Formula & Space group & Case & Theory & Result & measured \\
\hline
trigonal BaCdO$_2$ & P3$_1$21 & - & DFT (PBEsol) & cell volume per atom 19.2 A^3/atom & BaCdO2 (Pnma): volume 16.86 Å³/atom (diffraction) \\
hexagonal TiAgSn & P6$_3$/mmc & - & HSE12 & calculated VBM–CBM gap 0.00 eV & - \\
rhombohedral ordered CdS$_{0.25}$Se$_{0.75}$ & R3m & +2% biaxial strain in the (0001) plane & r2SCAN+D3(BJ) & calculated VBM–CBM gap 1.05 eV & - \\
chalcopyrite MgSiP2 & I-42d & -0.75% uniaxial strain along [001] & DD-r2SCANH & calculated VBM–CBM gap 2.11 eV & unstrained MgSiP2 (chalcopyrite, I-42d): band gap 2.03 eV \\